DFT results

PBE+D3(BJ) predicts that NbSeTe [P-6m2] (remark: doubtful) has an electronic density of states near the Fermi level (within about 0.4 eV) of 0.810 states/eV per atom.

GGA-PBEsol predicts that a nanosheet of In2TeSe (remark: doubtful) has an E_vac − E_CBM of 4.19 eV.

GGA-PBEsol predicts that Cl incorporated on the S sublattice (next to 3 Ta) in tantalum molybdenum sulfide (TaMoS4) [P-6m2] (doped with 6.25% chlorine and biaxially strained by -1% in the (0001) plane) has an electronic density of states near the Fermi level (within about 0.4 eV) of 0.241 states/eV per atom.

GGA-PBE predicts that the (11-20) facet of InAlPSb [P3m1] (6.4 Å thin film) has an IP of 4.92 eV.

GGA-PBEsol gives a nanosheet of tin selenide (SnSe2) (in-plane strain εxx = εyy = +0.5%) an IP of 6.13 eV.

PBE+D3(BJ)+U predicts that a nanosheet of zinc tin oxide (ZnSn3O4) [I4mm] (N = 2 layers) has a theoretical Eg of 1.49 eV.

GGA-PBE predicts that LaAuAl3 intermetallic [I4mm] has an electronic density of states near the Fermi level (within about 0.4 eV) of 0.294 states/eV per atom.

GGA-PBEsol gives the (110) facet of NbCoPb intermetallic [F-43m] (10.6 Å thin film) an IP of 4.34 eV.

r²SCAN predicts that Ni2Au2In3Sn3 intermetallic [P3m1] has an electronic density of states near the Fermi level (within about 0.4 eV) of 0.322 states/eV per atom.

GGA-PBE gives a neutral missing Zn atom (site 1 of 3) in magnesium zinc oxide (Mg2Zn3O5) [R3m] (calculated in a cell of 30 atoms) an average outward displacement of the defect's nearest neighbors of 0.245 Å and a largest displacement magnitude among host-lattice atoms of 0.267 Å.

r²SCAN gives tungsten cobalt nickel silicide (WCo2Ni2Si7) [R3m] an electronic density of states near the Fermi level (within about 0.4 eV) of 0.304 states/eV per atom.

SCAN predicts that N incorporated on the C sublattice (site 3 of 5) in Si6C5Ge [P1] (site fraction 1/10) has an electronic density of states near the Fermi level (within about 0.4 eV) of 0.116 states/eV per atom.

RPBE predicts that the (100) surface of TaMo2 [Fmmm] (4.8 Å film) (remark: doubtful: it includes the strain energy of another functional's geometry) has a surface energy per unit area of 3.16 J/m².

DFT-LDA gives a nanosheet of CdI2-type HfS2 (1 ML) an IP of 6.30 eV.

DFT-LDA gives a neutral missing Mg atom in magnesium zinc oxide (MgZnO2) [Pmn21] (calculated in a cell of 32 atoms) a net magnetic moment of the simulation cell (spin only) of 1.999 Bohr magnetons and a maximum local spin moment of 0.280 Bohr magnetons.

SevenNet-0 (machine-learned potential) gives NaYBi [I4/mmm] a C44 of 3.71 GPa.

r²SCAN predicts that AlIn3P2O10 [P1] (remark: doubtful) has a harmonic mean of the directional hole effective masses of 2.849 m₀.

As measured, IrTe2 (P-3m1) has a work function of 5.3 eV (single crystal, (001) face, 298 K, photoemission secondary-electron edge). GGA-PBE predicts that the (10-10) surface of IrTe2 [P-3m1] (6.8 Å film) has a work function φ of 4.64 eV.

GGA-PBEsol predicts that the (10-10) facet of NiPt intermetallic [R-3m] (6.2 Å thin film) has a work function φ of 5.31 eV.

GGA-PBEsol gives GaAl2P2As [P3m1] a lattice constant a of 3.910 Å and a unit-cell edge length c of 9.579 Å.

GGA-PBE predicts that Hf2Zr2Si4Se3S [I4mm] has a highest zone-center phonon frequency of the computed cell of 401.3 cm^-1 and a mixing enthalpy with respect to P4mm HfZrSi2S2 and P4mm HfZrSi2Se2 of 7.471 meV/atom.

GGA-PBEsol gives the (001) facet of ZrGeO4 [I41/a] (10.5 Å thin film) a mean NN distance of 1.835 Å, a film thickness t from the outermost nuclear positions of 9.691 Å and a shortest nearest-neighbor distance of 1.780 Å.

GGA-PBEsol gives CrFe2 intermetallic [Fmmm] (remark: not the ground state) an electronic density of states near the Fermi level (within about 0.2 eV) of 1.037 states/eV per atom, an average Fermi velocity of 3.422 10⁵ m/s, a degree of spin polarisation around EF of 23.43 % and a maximum local spin moment of 1.959 Bohr magnetons.

r²SCAN gives the (11-20) facet of Ga2AlAsSb2 [P3m1] (4.2 Å thin film) an E_vac − E_CBM of 3.66 eV.